Calculated properties

tetragonal ZrIrGa5 [P4/mmm, no. 123] / PBEsol (remark: without LO-TO splitting) / highest Γ-point phonon frequency: 253 cm^-1
trigonal W2Mo2S7Se [P3m1, no. 156] / r²SCAN+D3(BJ) / volume per atom: 18.2 A^3/atom
La3YAs4 [Cmmm] / vdW-DF2 (remark: doubtful: the gap is so narrow that the bands may be crossed or inverted) / calculated minimum vertical band gap: 0.024 eV
monoclinic In2Ge2ScGaS6 [C2, no. 5] / PET-MAD-S 1.6 (machine-learned potential) (remark: without LO-TO splitting) / highest Γ-point phonon frequency: 287 cm^-1
rhombohedral Sr2PdAg [R3m, no. 160] / HSE06 / bulk modulus: 23 GPa
hexagonal YSF [P63mc, no. 186] / PBEsol / volume per atom: 18.8 A^3/atom [experimental value: YSF (P63/mmc): volume = 19.75 Å³/atom (diffraction)]
HfTiTe4 [P2/m], at 3 GPa / LDA / density of electronic states g(E) within roughly 0.2 eV on either side of the Fermi level: 0.394 states/eV per atom
Cd2Hg2ZnS5 [I-4m2], -1% biaxial strain in the (001) plane / HSE06 / volume per atom: 24.3 A^3/atom
orthorhombic Ga4NP2As [Pmm2, no. 25] / r2SCAN / calculated Eg: 0.59 eV
Sr2AsPS6 [R3] / rVV10 / stiffness matrix element C13: 11.70 GPa / stiffness matrix element C33: 28.79 GPa / stiffness matrix element C44: 3.14 GPa / Hill-averaged Poisson ratio: 0.370
rhombohedral AlBAsSb [R3m, no. 160] / r2SCAN (remark: doubtful: the cell's symmetry or starting geometry may have kept it from a lower structure) / a: 3.870 Å / c: 19.67 Å / density: 4.577 g/cm³ / average nearest-neighbor distance: 2.331 Å / d_min(Sb–first shell): 2.278 Å / longest Sb–neighbour distance in the first coordination sphere: 2.540 Å
tetragonal W3Fe5 [P4/mmm, no. 123] / MACE-MPA-0 (machine-learned potential) / enthalpy of formation: 0.12 eV per atom
tetragonal BaPbNb2N2O4 [I4mm, no. 107] / TM (remark: doubtful: the cell and its end members may not have kept one structure) / ΔE_mix vs. I4cm PbNbNO2 and I4cm BaNbNO2: 4.548 meV per atom
tetragonal Ga2AlN3 [I-4m2, no. 119], at 7.5 GPa / HSE06 / calculated minimum vertical band gap: 4.037 eV [experimental value: Ga2AlN3 (alloy, P63mc): band gap = 4.09 eV (film, photoluminescence peak)]
tetragonal NbMnGa [I4mm, no. 107] / PBEsol / min. optical phonon freq. at Γ (imag. as negative): 135.2 cm^-1
tetragonal Cs4KCuO2Te [P4/mmm, no. 123] / MACE-MPA-0+D3(BJ) (machine-learned potential) (remark: without LO-TO splitting) / highest Γ-point phonon frequency: 607 cm^-1
Mo5IrAl2 [P-4m2] / SevenNet-0 (machine-learned potential) / bulk modulus: 254 GPa
cotunnite (PbCl2) [Pnma], at 2 GPa / LDA / calculated minimum vertical band gap: 3.784 eV [experimental value: PbCl2 (Pnma): band gap = 4.86 eV (probably a direct gap, at an unstated temperature, from optical spectra, on microcrystals embedded in NaCl)]
tetragonal CuGeAs2 [I-42d, no. 122] / SevenNet-0 (machine-learned potential) / volume per atom: 22.4 A^3/atom
tetragonal ordered CuIn0.5Ga0.5 [P4/mmm, no. 123] / r2SCAN / product of resistivity and electron mean free path along the c direction: 11.22 10⁻¹⁶ Ω m²
CaHN [Pnma] / LDA / enthalpy of formation: -1.11 eV per atom
monoclinic KNa2SbSeS3 [Cm, no. 8] / PET-OMAD-S+D3(BJ) (machine-learned potential) / min. optical phonon freq. at Γ (imag. as negative): 64.02 cm^-1
rhombohedral Bi2S2Se [R-3m, no. 166] / rVV10 / enthalpy of formation: -0.43 eV per atom
tetragonal Ta3Pd2 [I4/mmm, no. 139], +2% biaxial strain in the (001) plane, other dimensions held / PBEsol / min. optical phonon freq. at Γ (imag. as negative): 94.39 cm^-1